First-principles data

r²SCAN+U+rVV10 predicts that C4H6MnO5 in Pna21, #33 has a bulk/shear modulus ratio of 3.06, a longitudinal speed of sound of 4.71 km/s, a shear-wave speed cs of 2.25 km/s, an average sound speed v_avg of 2.53 km/s, a T_Debye of 352 K and a glass limit of κ_lat of 1.1 W/(m·K). r²SCAN+U predicts that BiNiPtO6 in P42nm, #102 has a bulk/shear modulus ratio of 2.73, a longitudinal speed of sound of 5.49 km/s, a shear-wave speed cs of 2.72 km/s, an average sound speed v_avg of 3.06 km/s, a T_Debye of 401 K and a glass limit of κ_lat of 1.2 W/(m·K). r2SCAN meta-GGA gives BaCaCuO3 in C2/m, #12 a bulk/shear modulus ratio of 1.98, a longitudinal speed of sound of 5.64 km/s, a shear-wave speed cs of 3.10 km/s, an average sound speed v_avg of 3.46 km/s, a T_Debye of 421 K and a glass limit of κ_lat of 1.1 W/(m·K). r2SCAN meta-GGA predicts that Tm-124 (Ba2TmCu4O8) (remark: metallic, and in good metals electrons carry most of the heat) has a bulk/shear modulus ratio of 2.33, a longitudinal speed of sound of 5.21 km/s, a shear-wave speed cs of 2.72 km/s, an average sound speed v_avg of 3.05 km/s, a T_Debye of 383 K and a glass limit of κ_lat of 1.1 W/(m·K). r²SCAN+rVV10 gives BaHf4S8 in R-3m, #166 (remark: metallic, and in good metals electrons carry most of the heat) a bulk/shear modulus ratio of 1.57, a longitudinal speed of sound of 3.91 km/s, a shear-wave speed cs of 2.30 km/s, an average sound speed v_avg of 2.55 km/s, a T_Debye of 256 K and a glass limit of κ_lat of 0.54 W/(m·K). r2SCAN meta-GGA predicts that PtPb2 in I4/mcm, #140 (remark: metallic, and in good metals electrons carry most of the heat) has a bulk/shear modulus ratio of 5.24, a longitudinal speed of sound of 2.71 km/s, a shear-wave speed cs of 1.06 km/s, an average sound speed v_avg of 1.20 km/s, a T_Debye of 124 K and a glass limit of κ_lat of 0.32 W/(m·K). r2SCAN meta-GGA predicts that Co3Ni in I4/mmm (remark: metallic, and in good metals electrons carry most of the heat) has a bulk/shear modulus ratio of 2.13, a longitudinal speed of sound of 6.21 km/s, a shear-wave speed cs of 3.34 km/s, an average sound speed v_avg of 3.73 km/s, a T_Debye of 504 K and a glass limit of κ_lat of 1.5 W/(m·K). r2SCAN meta-GGA predicts that SrCr6S8 in R-3 has a bulk/shear modulus ratio of 1.73, a longitudinal speed of sound of 5.12 km/s, a shear-wave speed cs of 2.93 km/s, an average sound speed v_avg of 3.25 km/s, a T_Debye of 364 K and a glass limit of κ_lat of 0.86 W/(m·K). r2SCAN meta-GGA predicts that MgPt7Sb2 in I4/mmm, #139 (remark: metallic, and in good metals electrons carry most of the heat) has a bulk/shear modulus ratio of 2.91, a longitudinal speed of sound of 4.16 km/s, a shear-wave speed cs of 2.02 km/s, an average sound speed v_avg of 2.27 km/s, a T_Debye of 259 K and a glass limit of κ_lat of 0.67 W/(m·K). r2SCAN meta-GGA predicts that LaNi2Ga3 in Cmcm, #63 (remark: metallic, and in good metals electrons carry most of the heat) has a bulk/shear modulus ratio of 2.00, a longitudinal speed of sound of 4.86 km/s, a shear-wave speed cs of 2.66 km/s, an average sound speed v_avg of 2.97 km/s, a T_Debye of 346 K and a glass limit of κ_lat of 0.87 W/(m·K). r2SCAN meta-GGA gives Nb14MoZn in P4/mmm, #123 (remark: metallic, and in good metals electrons carry most of the heat) a bulk/shear modulus ratio of 7.12, a longitudinal speed of sound of 4.92 km/s, a shear-wave speed cs of 1.69 km/s, an average sound speed v_avg of 1.92 km/s, a T_Debye of 220 K and a glass limit of κ_lat of 0.68 W/(m·K). r²SCAN+rVV10 predicts that Y8Bi3Te4Se in R-3m, #166 (remark: metallic, and in good metals electrons carry most of the heat) has a bulk/shear modulus ratio of 1.79, a longitudinal speed of sound of 4.10 km/s, a shear-wave speed cs of 2.32 km/s, an average sound speed v_avg of 2.58 km/s, a T_Debye of 250 K and a glass limit of κ_lat of 0.51 W/(m·K). r²SCAN+rVV10 predicts that Sr2SnS4 in Cmmm has a bulk/shear modulus ratio of 1.71, a longitudinal speed of sound of 4.75 km/s, a shear-wave speed cs of 2.72 km/s, an average sound speed v_avg of 3.02 km/s, a T_Debye of 294 K and a glass limit of κ_lat of 0.61 W/(m·K). r²SCAN+rVV10 predicts that AgSb3Te4 in I4/mmm, #139 (remark: metallic, and in good metals electrons carry most of the heat) has a bulk/shear modulus ratio of 2.99, a longitudinal speed of sound of 3.45 km/s, a shear-wave speed cs of 1.66 km/s, an average sound speed v_avg of 1.86 km/s, a T_Debye of 180 K and a glass limit of κ_lat of 0.40 W/(m·K). When FeCr2Te4 (C2/m) is measured, the Debye temperature is 199 K (single crystal, calorimetric, T^3 term of the heat capacity). r2SCAN meta-GGA predicts that FeCr2Te4 in C2/m (remark: metallic, and in good metals electrons carry most of the heat) has a bulk/shear modulus ratio of 1.68, a longitudinal speed of sound of 3.63 km/s, a shear-wave speed cs of 2.09 km/s, an average sound speed v_avg of 2.32 km/s, a T_Debye of 238 K and a glass limit of κ_lat of 0.52 W/(m·K). r2SCAN meta-GGA predicts that HfFeGa5 in P4/mmm, #123 (remark: metallic, and in good metals electrons carry most of the heat) has a bulk/shear modulus ratio of 1.88, a longitudinal speed of sound of 4.62 km/s, a shear-wave speed cs of 2.58 km/s, an average sound speed v_avg of 2.87 km/s, a T_Debye of 339 K and a glass limit of κ_lat of 0.86 W/(m·K). r2SCAN meta-GGA predicts that Zr5AgSb3 in P63/mcm, #193 (remark: metallic, and in good metals electrons carry most of the heat) has a bulk/shear modulus ratio of 1.86, a longitudinal speed of sound of 5.10 km/s, a shear-wave speed cs of 2.85 km/s, an average sound speed v_avg of 3.17 km/s, a T_Debye of 340 K and a glass limit of κ_lat of 0.78 W/(m·K). r²SCAN+U gives Ni2Fe3Nb(PO4)6 in R3, #146 a bulk/shear modulus ratio of 2.38, a longitudinal speed of sound of 7.79 km/s, a shear-wave speed cs of 4.04 km/s, an average sound speed v_avg of 4.53 km/s, a T_Debye of 587 K and a glass limit of κ_lat of 1.7 W/(m·K). r²SCAN+rVV10 predicts that C10H8I2N2O2Pb in C2/c has a bulk/shear modulus ratio of 2.51, a longitudinal speed of sound of 2.53 km/s, a shear-wave speed cs of 1.29 km/s, an average sound speed v_avg of 1.45 km/s, a T_Debye of 180 K and a glass limit of κ_lat of 0.50 W/(m·K). r2SCAN meta-GGA predicts that ScTi4Pt5 in P4/mmm, #123 (remark: metallic, and in good metals electrons carry most of the heat) has a bulk/shear modulus ratio of 2.19, a longitudinal speed of sound of 4.97 km/s, a shear-wave speed cs of 2.65 km/s, an average sound speed v_avg of 2.96 km/s, a T_Debye of 351 K and a glass limit of κ_lat of 0.91 W/(m·K). r2SCAN meta-GGA predicts that ScAuZn4 in P6/mmm, #191 (remark: metallic, and in good metals electrons carry most of the heat) has a bulk/shear modulus ratio of 2.51, a longitudinal speed of sound of 4.24 km/s, a shear-wave speed cs of 2.16 km/s, an average sound speed v_avg of 2.42 km/s, a T_Debye of 287 K and a glass limit of κ_lat of 0.75 W/(m·K). r2SCAN meta-GGA gives Sc6CrTe2 in P-62m, #189 (remark: metallic, and in good metals electrons carry most of the heat) a bulk/shear modulus ratio of 1.63, a longitudinal speed of sound of 5.08 km/s, a shear-wave speed cs of 2.95 km/s, an average sound speed v_avg of 3.27 km/s, a T_Debye of 344 K and a glass limit of κ_lat of 0.76 W/(m·K). r2SCAN meta-GGA predicts that Sc6Co2Si in Immm, #71 (remark: metallic, and in good metals electrons carry most of the heat) has a bulk/shear modulus ratio of 1.93, a longitudinal speed of sound of 6.00 km/s, a shear-wave speed cs of 3.32 km/s, an average sound speed v_avg of 3.70 km/s, a T_Debye of 413 K and a glass limit of κ_lat of 0.99 W/(m·K). r2SCAN meta-GGA predicts that Sc10Ge6C in P-31m, #162 (remark: metallic, and in good metals electrons carry most of the heat) has a bulk/shear modulus ratio of 1.28, a longitudinal speed of sound of 6.38 km/s, a shear-wave speed cs of 3.95 km/s, an average sound speed v_avg of 4.35 km/s, a T_Debye of 485 K and a glass limit of κ_lat of 1.1 W/(m·K). r2SCAN meta-GGA gives Zr2IrAl3 in R-3m, #166 (remark: metallic, and in good metals electrons carry most of the heat) a bulk/shear modulus ratio of 1.57, a longitudinal speed of sound of 6.23 km/s, a shear-wave speed cs of 3.66 km/s, an average sound speed v_avg of 4.05 km/s, a T_Debye of 469 K and a glass limit of κ_lat of 1.1 W/(m·K). r²SCAN+rVV10 gives C7H12O10SZn in Cc, #9 a bulk/shear modulus ratio of 3.98, a longitudinal speed of sound of 4.45 km/s, a shear-wave speed cs of 1.93 km/s, an average sound speed v_avg of 2.18 km/s, a T_Debye of 308 K and a glass limit of κ_lat of 1.0 W/(m·K). r2SCAN meta-GGA gives SrCu2Se2 in Pnma, #62 a bulk/shear modulus ratio of 2.48, a longitudinal speed of sound of 4.13 km/s, a shear-wave speed cs of 2.11 km/s, an average sound speed v_avg of 2.37 km/s, a T_Debye of 258 K and a glass limit of κ_lat of 0.62 W/(m·K). r²SCAN+U predicts that Nd4Ni3O8 in I4/mmm, #139 has a bulk/shear modulus ratio of 2.63, a longitudinal speed of sound of 5.56 km/s, a shear-wave speed cs of 2.80 km/s, an average sound speed v_avg of 3.14 km/s, a T_Debye of 395 K and a glass limit of κ_lat of 1.1 W/(m·K). r²SCAN+U+rVV10 gives RbNiBr3 in P63/mmc, #194 a bulk/shear modulus ratio of 3.49, a longitudinal speed of sound of 2.55 km/s, a shear-wave speed cs of 1.16 km/s, an average sound speed v_avg of 1.31 km/s, a T_Debye of 128 K and a glass limit of κ_lat of 0.29 W/(m·K). r2SCAN meta-GGA gives CaBi2O4 in C2/m a bulk/shear modulus ratio of 1.77, a longitudinal speed of sound of 3.51 km/s, a shear-wave speed cs of 2.00 km/s, an average sound speed v_avg of 2.22 km/s, a T_Debye of 255 K and a glass limit of κ_lat of 0.62 W/(m·K). r²SCAN+U predicts that CaCrSiO5 in C2/c has a bulk/shear modulus ratio of 1.89, a longitudinal speed of sound of 8.07 km/s, a shear-wave speed cs of 4.50 km/s, an average sound speed v_avg of 5.01 km/s, a T_Debye of 670 K and a glass limit of κ_lat of 1.9 W/(m·K). r2SCAN meta-GGA gives Mg4Zr in I4/mmm (remark: metallic, and in good metals electrons carry most of the heat) a bulk/shear modulus ratio of 1.50, a longitudinal speed of sound of 5.79 km/s, a shear-wave speed cs of 3.43 km/s, an average sound speed v_avg of 3.80 km/s, a T_Debye of 402 K and a glass limit of κ_lat of 0.89 W/(m·K).